* magnesium germanium nitride (MgGeN2) [R3m, #160]: PBEsol (remark: doubtful: the gap is so narrow that the bands may be inverted) harmonic mean of the directional hole effective masses 0.304 mₑ
* ilmenite-type sodium niobate: r2SCAN density 4.251 g/cm^3, avg. NN distance rNN 1.983 Å, a 5.342 Å, c-axis lattice parameter 15.54 Å, ⟨dNN⟩ (Na site, 5-fold coordination) 2.392 Å; vs expt.: a = 5.335, c = 15.611 Å (powder, Powder X-ray Rietveld refinement); NaNbO3 (natroniobite): density 4.4 g/cm³ (natural mineral)